First-principles data

PET-MAD-S 1.6+D3(BJ) (machine-learned potential) predicts that AlN (aluminium nitride) (fixed GaN cell) (remark: without LO-TO splitting) has a maximum zone-center phonon frequency (no LO-TO splitting) of 676 cm⁻¹. In experiments on AlN (F-43m), the highest zone-centre phonon is 646 cm⁻¹ (film, infrared spectroscopic ellipsometry).
PBEsol gives a 2D sheet of MoS₂ (molybdenum(IV) sulfide) (uniaxial ε = +3% along the shortest lattice translation) (remark: without LO-TO splitting) a maximum zone-center phonon frequency (no LO-TO splitting) of 469 cm⁻¹.
PET-OMAD-S (machine-learned potential) gives Ti₂Cd in I4/mmm (remark: without LO-TO splitting) a maximum zone-center phonon frequency (no LO-TO splitting) of 286 cm⁻¹.
PBEsol predicts that Ga₅Al₃P₄As₄ in Cm (remark: without LO-TO splitting) has a maximum zone-center phonon frequency (no LO-TO splitting) of 423 cm⁻¹.
PBEsol gives YInN₂ in P4/mmm (remark: without LO-TO splitting) a maximum zone-center phonon frequency (no LO-TO splitting) of 463 cm⁻¹.
PBEsol gives Pt₂Al₃ in P-3m1 (remark: without LO-TO splitting) a maximum zone-center phonon frequency (no LO-TO splitting) of 358 cm⁻¹.
PBE gives wurtzite aluminium antimonide (+2.4% (11-20) biaxial strain, out-of-plane dimension fixed) (remark: without LO-TO splitting) a maximum zone-center phonon frequency (no LO-TO splitting) of 293 cm⁻¹. In the lab, unstrained AlSb (F-43m) shows a highest zone-centre phonon of 319 cm⁻¹ (infrared reststrahlen reflectivity).
PBEsol predicts that Ga₅AlP₆ in C222 (+2.4% isotropic strain within the (001) plane) (remark: without LO-TO splitting) has a maximum zone-center phonon frequency (no LO-TO splitting) of 429 cm⁻¹.